DFT results

## anatase-type tin dioxide (I41/amd, tetragonal)
revTPSS results
volume: 14 Å³ per atom
measured: SnO2 (P42/mnm): volume = 11.92 Å³/atom (diffraction)

## Ta2NbCo9 (P-3m1, trigonal), at 5 gigapascals
SevenNet-0 (machine-learned potential) results
volume: 12 Å³ per atom

## ordered InP0.5Sb0.5 (P3m1, trigonal)
LDA results
volume: 29 Å³ per atom

## antifluorite lithium sulfide (Fm-3m, cubic), biaxially strained by +1.2% in the (110) plane
GGA-PBE results
volume: 16 Å³ per atom
measured: unstrained Li2S (Fm-3m): volume = 15.62 Å³/atom (diffraction)

## CrMoN2 (P3m1, trigonal)
GGA-PBEsol results
volume: 11 Å³ per atom

## Mg2Pt (P6222, hexagonal)
MACE-MPA-0 (machine-learned potential) results
volume: 19 Å³ per atom

## dipotassium tungstate (K2WO4) (C2/m, monoclinic), at 6 gigapascals
GGA-PBEsol results
volume: 16 Å³ per atom
measured: K2WO4 (C2/m) at ambient pressure: volume = 18.36 Å³/atom (diffraction)

## strontium hafnate (SrHfO3) (R3m, rhombohedral), at 20 gigapascals
GGA-PBEsol results
volume: 13 Å³ per atom

## ordered Si0.5Ge0.5 (P3m1, trigonal)
Tersoff (force field) results
volume: 21 Å³ per atom

## LuYO3 (P3m1), -1% uniaxial strain along [11-20]
GGA-PBE results
volume: 13 Å³ per atom

## InGaAl2P4 (P-42m, tetragonal), uniaxial strain ε = -3.6% along [001]
GFN1-xTB (tight binding) results
volume: 22 Å³ per atom

## lanthanum yttrium oxide (LaYO3) (P-3m1, trigonal), biaxially strained by +3.6% in the (0001) plane
MACE-MPA-0 (machine-learned potential) results
volume: 16 Å³ per atom

## Ba3Al2Si2 (Immm, orthorhombic), biaxially strained by -0.5% in the (001) plane
GGA-PBEsol results
volume: 30 Å³ per atom
measured: unstrained Ba3Al2Si2 (Immm): volume = 29.86 Å³/atom (diffraction)

## ZrAs (P63/mmc), started as NiAs type
GGA-PBEsol results
volume: 20 Å³ per atom

## BaPbZrSnO6 (F-43m, cubic)
GGA-PBEsol results
volume: 14 Å³ per atom

## zinc silicon nitride (ZnSiN2) (P3m1, trigonal), biaxially strained by +1.2% in the (0001) plane
PET-OMAD-S (machine-learned potential) results
volume: 11 Å³ per atom

## wadsleyite (Mg2SiO4) (Imma), +1% uniaxial strain along [001]
rigid-ion Morse (force field) results
volume: 10 Å³ per atom
measured: unstrained Mg2SiO4 (Imma): volume = 9.61 Å³/atom (diffraction)

## Al3PAs2 (Cmc21, orthorhombic), uniaxial strain ε = +1.5% along [010]
rSCAN results
volume: 22 Å³ per atom

## antifluorite Mg2Ge (Fm-3m)
GGA-PBE results
volume: 22 Å³ per atom

## Ti2Ta2Si3Ge (Pmm2, orthorhombic)
GGA-PBEsol results
volume: 15 Å³ per atom

## Ba2SrO3 (P-3m1, trigonal), at 4 gigapascals
GGA-PBE results
volume: 20 Å³ per atom

## KLaZrNbO6 (F-43m, cubic)
GGA-PBEsol results
volume: 13 Å³ per atom

## silica (SiO2) (C2, monoclinic), biaxially strained by +1% in the (001) plane
CHGNet 0.3.0+D3(BJ) (machine-learned potential) results
volume: 17 Å³ per atom
measured: unstrained SiO2 (P3221): volume = 12.54 Å³/atom (diffraction)

## Rb4TiPtF12 (P-3m1, trigonal)
PET-MAD-S 1.6+D3(BJ) (machine-learned potential) results
volume: 16 Å³ per atom

## Sc5Al2N7 (C2/m, monoclinic), biaxially strained by -0.5% in the (001) plane
GGA-PBEsol results
volume: 10 Å³ per atom

## ordered Zr0.5Ti0.5O2 (P4/mmm, tetragonal)
MACE-MPA-0 (machine-learned potential) results
volume: 10 Å³ per atom

## rutile germania (P42/mnm, tetragonal), biaxially strained by -1% in the (001) plane
GGA-PBEsol results
volume: 9 Å³ per atom
measured: unstrained GeO2 (P42/mnm): volume = 9.21 Å³/atom (diffraction)

## W2Mo2S7Se (P3m1, trigonal), biaxially strained by +1% in the (0001) plane
SevenNet-l3i5+D3(BJ) (machine-learned potential) results
volume: 18 Å³ per atom

## Tb2Mn12B7 (Pm)
GGA-PBE results
volume: 11 Å³ per atom

## cobalt(II) oxide (CoO) (R3m, rhombohedral), biaxially strained by -1% in the (0001) plane
rigid-ion Morse (force field) results
volume: 12 Å³ per atom
measured: unstrained CoO (Fm-3m): volume = 9.65 Å³/atom (diffraction)

## ScGa4Al3N8 (Pm, monoclinic), uniaxial strain ε = -1% along [100]
PET-OMat-S (machine-learned potential) results
volume: 12 Å³ per atom

## ordered GaSe0.25S0.75 (P3m1, trigonal), biaxially strained by +0.75% in the (0001) plane
PBE+D3(BJ) results
volume: 23 Å³ per atom